compound & symmetry & system & expt. & method & remark & result \\
\hline
wurtzite MgTe & P6_3mc, #186 & (11-20)-plane biaxial strain: +2% & unstrained MgTe (P63mc): volume 33.00 Å³/atom (diffraction) & PET-MAD-S 1.6 (machine-learned potential) & - & average volume per atom 34.5 Å³/atom \\
rhombohedral Al4C3 & - & - & - & PBE0 & - & computed lowest direct bandgap 3.642 eV \\
MoTe2 & - & ultrathin sheet, +6% in-plane biaxial strain & - & GGA-PBE & - & E_vac − E_F 4.74 eV \\
orthorhombic PtSi & Pnma & - & density 12.394 g/cm³ (MnP type, X-ray density), a = 5.577 Å (diffraction, on the paper's own axes) & GGA-PBE & - & density 12.05 g/cm3; mean distance to the closest neighbouring atom 2.437 angstrom; unit-cell parameter a 5.658 angstrom; lattice parameter b 3.636 angstrom; c 5.978 angstrom; average nearest-neighbor distance at the 6-coordinate Pt site 2.543 angstrom \\
BiNaO2 & P4mm, #99 & - & - & PBE+D3(BJ) & - & enthalpy of formation -1.28 eV/atom \\
SnMgO2 & Imma, #74 & under uniaxial strain of -3.6% in the [010] direction & - & HSE06@PBE & - & computed lowest direct bandgap 2.218 eV \\
Mo2GaLiO8 & P-1, #2 & (010)-plane biaxial strain: -3.6% & Mo2GaLiO8 (P-1): a = 6.723, b = 7.098, c = 7.258 Å (single crystal, 293 K, single-crystal diffraction, on the paper's own axes); unstrained Mo2GaLiO8 (phase not stated): density 4.13 g/cm³ (single crystal) & r²SCAN & - & unit-cell parameter a 6.478 angstrom; density 4.413 g/cm3; mean distance to the closest neighbouring atom 1.798 angstrom; minimum first-shell distance around Li 1.916 angstrom; longest Li–neighbour distance in the first coordination sphere 2.230 angstrom \\
Ru2ReYSi2 & Cmmm, #65 & - & - & SevenNet-0 (machine-learned potential) & - & K_0 186 GPa \\
AlB2N3 & Cm, #8 & under uniaxial strain of +1% in the [001] direction & - & GW (G0W0@PBE) & - & computed energy band gap 4.22 eV \\
PdPt3GeSi3 & Pm, #6 & (100)-plane biaxial strain: -1% & - & GGA-PBE & - & average volume per atom 15.6 Å³/atom \\
α-Zr & P6_3/mmc, #194 & - & volume 23.28 Å³/atom (diffraction) & GGA-PBE & - & average volume per atom 23.4 Å³/atom \\
Ni2Cu3Co3 & P-6m2 & - & - & PET-OMat-S (machine-learned potential) & - & VRH shear modulus G 43.94 GPa; Hill-averaged Young's modulus 120.1 GPa; C11 234.8 GPa; C12 148.2 GPa; C13 77.50 GPa; C33 279.3 GPa \\
VLi2Se2 & P-4m2, #115 & shear strain of +4.5% between the [001] and [100] directions & - & SevenNet-l3i5 (machine-learned potential) & - & strain-induced change in total energy 1.697 meV atom⁻¹; shear stress 0.578 GPa \\
VGaS4 & Cmmm, #65 & - & - & DFT-LDA & doubtful & density of states within about 0.2 eV of the Fermi energy 0.401 states/eV per atom \\
ZnCs3Cl5 & I4/mcm, #140 & - & - & GGA-PBEsol & - & enthalpy of formation -1.81 eV/atom \\
Al3PtRu4Ti2 & R3m, #160 & - & - & DFT-LDA & - & density of states within about 0.2 eV of the Fermi energy 0.341 states/eV per atom \\
β-tridymite SiO2 & P63/mmc & at 2 GPa & SiO2 (amorphous): electron mass 0.5 m_e (film, tunnelling effective mass, thermally grown thin oxide, Fowler-Nordheim tunnelling) & GLLB-SC & - & electron band mass 0.63 m0 \\
AlLuO3 & P3m1 & - & - & GGA-PBE & - & enthalpy of formation -2.97 eV/atom \\
BaSb2O6 & P-31m & - & - & GGA-PBEsol & - & static dielectric constant κ 10.0 \\
AlInCu2O4 & P2/m, #10 & (001)-plane biaxial strain: -1.6% & - & GGA-PBE & - & electron band mass 0.53 m0 \\
CuInSi & I4mm & - & - & r2SCAN+rVV10 & doubtful: it includes the strain energy of another functional's geometry & enthalpy of formation 0.32 eV/atom \\
GeSi5 & I-4m2, #119 & pressurized to 2 GPa & - & Tersoff (force field) & - & average volume per atom 20.0 Å³/atom \\
NbScCa2O6 & P4/mmm, #123 & - & - & PW91 & doubtful & harmonic mean of the directional hole effective masses 1.408 m0 \\
CuSe3 & P4/mmm & - & - & PBE+D4 & - & computed energy band gap 0.00 eV \\